With PET-OMAD-S (machine-learned potential), we obtain for NbRuRhPt (space group Pmmm, no. 47) a volume of 14.5 Å³ per atom.

Calculations on LuAgF4 (space group P4/mmm, no. 123) with LDA yield a volume of 13.0 Å³ per atom.

With MACE-MPA-0 (machine-learned potential), we obtain for La2O2Te (space group P-3m1, no. 164) a volume of 22.7 Å³ per atom. Experimentally, La2O2Te (I4/mmm) has a volume of 22.26 Å³/atom (diffraction).

With PBEsol, we obtain for SrRu2SiP (space group I4mm, no. 107) (remark: doubtful: it relaxed to a cell whose proportions differ from the given one's by over 8%) a volume of 17.3 Å³ per atom.

With B3LYP, we obtain for FrCsPb2F6 (space group Fm-3m, no. 225) (-0.8% isotropic strain within the (111) plane) a volume of 23.7 Å³ per atom.

With MACE-MPA-0 (machine-learned potential), we obtain for 6H-ZnS (space group P6_3mc, no. 186) (under 3 GPa) a volume of 19.5 Å³ per atom. When ZnS (4-layer polytype, P63mc) at ambient pressure is measured, the volume is 19.81 Å³/atom (diffraction).

With PBEsol, we obtain for Ge7S2Se2Te3 (space group C2/m, no. 12) a volume of 22.6 Å³ per atom.

Calculations on D022 TaAl3 (space group I4/mmm) (-1% biaxial strain in the (100) plane) with HSE06 yield a volume of 15.5 Å³ per atom. In experiments on unstrained TaAl3 (I4/mmm), the volume is 15.75 Å³/atom (293 K, diffraction).

With r2SCAN, we obtain for TiCu2Zn (space group Fm-3m, no. 225) a volume of 13.1 Å³ per atom.

With HSE06, we obtain for Mn3Pt (space group P4mm, no. 99) (remark: not the ground state) a volume of 15.8 Å³ per atom. Experimentally, Mn3Pt (Pm-3m) has a volume of 14.08 Å³/atom (diffraction).

Calculations on W2TiSe4Te2 (space group P3m1) with r²SCAN+rVV10 yield a volume of 23.2 Å³ per atom.

Calculations on MgSnO2 (space group I4mm, no. 107) (+0.5% isotropic strain within the (100) plane) with PET-OMat-S+D3(BJ) (machine-learned potential) yield a volume of 17.1 Å³ per atom.